Calculated properties

According to r2SCAN+U, ScCrSbO$_{6}$ (space group Cc) has a shear modulus of 90 GPa and a Young's modulus of 232 GPa.

At the r2SCAN+rVV10 level, ZrAsS (space group Immm) shows a shear modulus of 73 GPa and a Young's modulus of 179 GPa.

According to DFT-r2SCAN, ErMn$_{3}$Fe$_{3}$Sn$_{6}$ (space group P6mm) has a shear modulus of 58 GPa and a Young's modulus of 137 GPa.

Experimentally, TiSi2 (Fddd) has a shear modulus of 116.9 GPa (single crystal, Hill average of Nakamura's measured elastic constants) and a Young's modulus of 272 GPa (293 K). At the DFT-PBEsol level, C54 titanium disilicide shows a shear modulus of 121 GPa and a Young's modulus of 288 GPa.